Crystal	Symmetry	System	Functional	Remark	Result	experiment
Sr3Ca3GeO8	C2/m	(001)-plane biaxial strain: +3%	PBEsol	-	lowest zone-center optical phonon frequency (negative if imaginary) 57.66 1/cm; relative permittivity εr (electronic contribution, averaged over directions) 3.710; polarization-averaged long-wavelength refractive index 1.926	-
CdI2-type hafnium(IV) selenide	-	+1% [0001] uniaxial strain	r2SCAN+D3(BJ)	-	unit cell dimension a 3.742 Å; c-axis length 6.261 Å; density 7.358 g cm⁻³; mean nearest-neighbor separation 2.663 Å; min. Hf–1NN distance 2.663 Å; maximum first-shell bond length around hafnium 2.663 Å	unstrained HfSe2 (P-3m1): a = 3.75, c = 6.16 Å (X-ray diffraction), density 7.46 g/cm³
Sn2Si3	R3m	-	HSE06	-	computed lowest direct bandgap 0.330 eV	-
CsKH2O2	P1	-	r2SCAN	-	computed energy gap 4.03 eV	-
LaY2Rh3C6	C2	-	SG4	-	DOS near EF (about ±0.4 eV) 0.222 states/eV per atom	-
SiSn	P3m1	-	r2SCAN	-	computed energy gap 0.00 eV	-
disilicon hexabromide	R-3	at 2 GPa	r2SCAN+D3(BJ)	-	average volume per atom 29.0 Å3/atom	SiBr3 (C2/m) at ambient pressure: volume 33.76 Å³/atom (173 K, diffraction)
Hg5S3SeTe	R3m	-	r2SCAN	-	lowest zone-center optical phonon frequency (negative if imaginary) 13.87 1/cm	-
Ca2CdI2Br4	C2/m	-	LDA	-	average volume per atom 31.8 Å3/atom	-
Ag3Co3Se5S	Cm	-	r2SCAN+rVV10	doubtful: the cell and its end members may not have kept one structure	energy of mixing ΔE_mix (reference states: AgCoS2 and AgCoSe2, both in space group R-3m) 5.898 meV atom⁻¹	-
LaYCuZn	P4mm	-	WC	-	DOS near EF (about ±0.2 eV) 0.968 states/eV per atom; average band velocity magnitude at EF 3.090 10⁵ m/s	-
lanthanum mononitride	P63/mmc	-	PBEsol	-	bulk modulus B 110 GPa	LaN (Fm-3m): bulk modulus 135.5 GPa (powder, high-pressure XRD)
MgPt2In	I4/mmm	(001)-plane biaxial strain: -3%	PBEsol	-	DOS near EF (about ±0.2 eV) 0.217 states/eV per atom; average band velocity magnitude at EF 11.33 10⁵ m/s; E(ε) − E(0) 22.80 meV atom⁻¹; average in-plane normal stress (+ tensile, − compressive) -7.962 GPa	-
silicon(IV) oxide	Cc	-	DD-RSH-CAM	-	computed lowest direct bandgap 11.07 eV	SiO2 (P42/mnm): optical gap 8.75 eV (single crystal, 290 K, optical absorption threshold)
Zr2Pt2GaSb	I-42d	at 1 GPa	HSE06	-	unit cell dimension a 6.259 Å; c-axis length 12.50 Å; density 10.36 g cm⁻³; mean nearest-neighbor separation 2.674 Å; min. Ga–1NN distance 2.695 Å; maximum first-shell bond length around gallium 2.695 Å	-
CaLaAsS	R3m	-	HSE06	-	computed energy gap 1.21 eV	-
SrCaGe2TeS3	Pm	-	PBEsol	-	ΔHf -1.05 eV per atom	-
beryllium selenide	P-3m1	-	rev-vdW-DF2	-	lowest zone-center optical phonon frequency (negative if imaginary) 88.52 1/cm; average κL at 300 K 35.17 W m⁻¹ K⁻¹; lattice thermal conductivity perpendicular to the c axis at 300 K 51.51 W m⁻¹ K⁻¹; lattice thermal conductivity in the c direction at 300 K 2.494 W m⁻¹ K⁻¹; average lattice thermal conductivity of the isotopically pure crystal at 300 K 40.44 W m⁻¹ K⁻¹	-
La2OTeS	Ima2	-	PBEsol	doubtful	relative permittivity εr (electronic contribution, averaged over directions) 7.909; polarization-averaged long-wavelength refractive index 2.812	-
In2Se5S	P1	+1% [001] uniaxial strain	r2SCAN+D3(BJ)	-	E(ε) − E(0) 0.239 meV atom⁻¹; uniaxial stress (+ tensile, − compressive) 0.274 GPa	-
Pb5SSe2Te2	R-3m	-	PBEsol	doubtful	conduction-band effective mass 0.12 m₀	-
AgAuIn2Bi2	F222	-	MS0	-	ΔHf -0.03 eV per atom	-
SrCa5P3At3	Cm	at 3 GPa	optPBE-vdW	-	average volume per atom 29.7 Å3/atom	-
Hf3TaO	Pm-3m	-	AM05	-	computed energy gap 0.00 eV	-